compound  space group  method  result  experimental value
TiSe  Pm-3m  DFT (r2SCAN)  volume 16.4 Å³ per atom  TiSe (P63/mmc): volume 17.06 Å³/atom (diffraction)
Na2O6SSi  R3, no. 146  HSE06+BSE  binding energy of the lowest direct exciton 1.931 eV; energy of the lowest bright exciton 5.420 eV; refractive index at 589 nm with excitons 1.726  -
PdPtSn6Sr2  Amm2, no. 38  BEEF-vdW  density of states within about 0.2 eV of the Fermi level 0.379 states/eV per atom  -
Ti2Te  P63/mmc  DFT (r2SCAN)  density 6.126 g/cm³; mean distance to the nearest neighbour 2.783 Å; lattice constant a 3.420 Å; lattice constant c 11.95 Å; mean distance from the Te site to its 6 nearest neighbours 2.783 Å  -